[r2SCAN meta-GGA] ordered MoS₀.₂₅Se₀.₂₅Te₁.₅ [#6]: electron band mass = 0.57 mₑ
[GGA-PBEsol] Na₂PbClF₆ [#225]: mean density of states in a window of roughly ±0.2 eV centred on E_F = 0.770 states/eV per atom
[rev-vdW-DF2] MnFeSe2 [P-4m2]: cell volume per atom = 18.1 Å3/atom
[GFN1-xTB (tight binding)] wurtzite indium monoarsenide, +2% biaxial strain in the (0001) plane: cell volume per atom = 28.8 Å3/atom [measured: unstrained InAs (F-43m): volume 27.79 Å³/atom (diffraction)]
[SCAN] VSSe [#186], on the lattice of SnSSe: mean density of states in a window of roughly ±0.2 eV centred on E_F = 0.603 states/eV per atom, spin polarization around the Fermi energy = 81.24 %, largest atomic spin magnetic moment = 1.509 μ_B
[HSEsol] Rb₂CuSbCl₆ [#225]: calculated smallest valence-to-conduction band gap at the same k-point = 2.912 eV
[GGA-PBEsol] TlBiSeTe [R3m], -1% biaxial strain in the (0001) plane: strain along the (0001) plane normal = 1.212 %
[rVV10] PdSeS [#29], +0.75% biaxial strain in the (001) plane: lowest zone-center optical phonon frequency (negative if imaginary) = 25.62 cm⁻¹
[SevenNet-0 (machine-learned potential)] AgCl [F-43m]: aggregate compressional wave velocity V_P = 3.094 km/s, aggregate shear-wave velocity V_S = 1.030 km/s, elastic Debye temperature θ_D = 115.1 K [measured: AgCl (Fm-3m): Debye temperature 183 K (298 K, calorimetric, room temperature fit); AgCl (rock salt, Fm-3m): longitudinal speed of sound 3.132 km/s (293 K, Hill average of single-crystal constants, ultrasonic pulse), transverse speed of sound 1.194 km/s (293 K, Hill average of single-crystal constants, ultrasonic pulse)]
[GGA-PBE] SnSiO4 [Cmmm], +1.6% biaxial strain in the (100) plane, other dimensions held: mean nearest-neighbor separation = 1.869 angstrom, minimum first-shell distance around Sn = 2.050 angstrom, longest Sn–X distance (X = first-shell neighbor) = 2.143 angstrom
[HSE03] CrAsO4 [I-4], on the lattice of AlAsO4: calculated energy gap = 0.00 eV
[GGA-PBEsol] ordered Na₀.₅Li₀.₅FeF₃ [#38], -1% uniaxial strain along [100]: magnetization M = 0.80 Bohr magnetons per atom